Calculated properties

When PbAlO(BO3) (Pnma) is calculated with HSEsol, the theoretical E_g is 3.97 eV.
We ran DFT (r2SCAN) on L12 FePt3 (Pm-3m) and found that its enthalpy of formation is -0.30 eV/atom. In experiments on it, the formation enthalpy is -82.78 kJ/mol, or -0.2145 eV/atom (high-temperature direct synthesis calorimetry).
We ran B3LYP on perovskite RbMnF3 (Pm-3m) (remark: of the electrons alone, at long wavelengths) and found that its RI is 1.51 and its birefringence Δn is 0.000. When RbMnF3 (Pm-3m) is measured, the refractive index is 1.483.
We ran hybrid DFT (HSE06) on chalcopyrite cadmium tin arsenide and found that its V/N is 28.5 Å^3/atom.
When ilmenite NiTiO3 (R-3) is calculated with DFT-PBEsol (remark: the highest of several in any direction), the longitudinal-optical (LO) phonon frequency at the Brillouin zone center is 677 cm⁻¹.
When antifluorite magnesium plumbide is calculated with r²SCANh, the theoretical E_g is 0.57 eV.
When L21 Ni2TiIn is calculated with DFT (r2SCAN), the a is 6.067 Å. Experiment gives it a = 6.098 Å (X-ray diffraction).
When MnPS3 (manganese phosphorus trisulfide) (C2/m) is calculated with PBE+D3 (remark: D3 may have made this false), the Mn spin moment is 4.10 μB. In experiments on MnPS3 (C2/m), the ordered moment is 4.43 μB (monoclinic layered, antiferromagnetic, for Mn, neutron powder diffraction).
When hexagonal MnPtGa is calculated with PBE+D3, the enthalpy of formation is -0.44 eV/atom.
We ran optB88-vdW on inverse Heusler Fe2CoSi and found that its a is 5.601 Å. Experimentally, Fe2CoSi (F-43m) has a = 5.64 Å (polycrystal, 295 K, powder X-ray diffraction).
We ran vdW-DF2 on fcc silver and found that its longitudinal acoustic velocity (v_L) is 3.05 km/s, its S-wave velocity V_S is 1.32 km/s and its θ_Debye is 161 K. Experimentally, Ag (Fm-3m) has a longitudinal speed of sound of 3640 m/s (fcc, 293 K), a transverse speed of sound of 1600 m/s, or 1.6 km/s and a Debye temperature of 214 K (from elastic constants).
When C15 NdIr2 is calculated with DFT (LDA), the V/N is 17.9 Å^3/atom. In the lab, it shows a volume of 18.33 Å³/atom (diffraction).
When ScSI (Pmmn) (on the r2SCAN+rVV10 structure) is calculated with QSGW, the theoretical direct gap E_g^dir is 3.77 eV.
We ran G0W0@PBE on Cs3Bi2I6Cl3 (P-3m1) (on the r2SCAN+rVV10 structure) and found that its theoretical E_g is 3.25 eV. As measured, Cs3Bi2I6Cl3 (P-3m1) has an optical gap of 2.07 eV.
When FeSiO3 (Pbca) is calculated with r²SCAN+U, the C33 is 139 GPa, the C44 is 49.4 GPa and the C66 is 62.3 GPa.
When Fe2B2O5 (P-1) (on the r2SCAN+U structure) is calculated with HISS, the theoretical direct gap E_g^dir is 5.26 eV. As measured, Fe2B2O5 (P-1) has a band gap of 3.6 eV (absorption edge from diffuse reflectance).
We ran BLYP on LuCd4O(BO3)3 (Cm) and found that its V/N is 12.6 Å^3/atom. In the lab, it shows a volume of 11.77 Å³/atom (293 K, diffraction).
When antifluorite magnesium stannide (Fm-3m) is calculated with revPBE, the enthalpy of formation is -0.18 eV/atom. When it is measured, the formation enthalpy is -80.4 kJ/mol (298 K, derived from thermodynamic data).
When claudetite I (arsenic trioxide) is calculated with r²SCAN+rVV10, the V/N is 15.3 Å^3/atom. As measured, it has a volume of 15.30 Å³/atom (diffraction).
When La2O2Te (lanthanum oxytelluride) (I4/mmm) is calculated with vdW-DF2, the a is 4.230 Å and the c is 13.523 Å. When La2O2Te (I4/mmm) is measured, a = 4.113, c = 13.08 Å (diffraction).
We ran optB86b-vdW on CsCl-type cesium bromide and found that its longitudinal acoustic velocity (v_L) is 2.61 km/s, its S-wave velocity V_S is 1.53 km/s and its θ_Debye is 149 K. In the lab, CsBr (Pm-3m) shows a longitudinal speed of sound of 2.478 km/s (CsCl type, single crystal, 298 K, Hill average of single-crystal constants, ultrasonic pulse), a transverse speed of sound of 1.393 km/s (CsCl structure, polycrystal, derived from elastic constants and density, VRH average) and a Debye temperature of 148.8 K.
We ran optB88-vdW on BaMgF4 (Cmc21) and found that its enthalpy of formation is -3.97 eV/atom.
We ran AM05 on hexagonal iron germanide (P6/mmm) and found that its a is 4.893 Å and its c is 3.977 Å. In the lab, it shows a = 4.993, c = 4.053 Å (B35 (CoSn-type) kagome, single crystal, 270 K, synchrotron single-crystal XRD).
When KY(TeO3)2 (Pnma) is calculated with vdW-DF-cx, the enthalpy of formation is -1.96 eV/atom.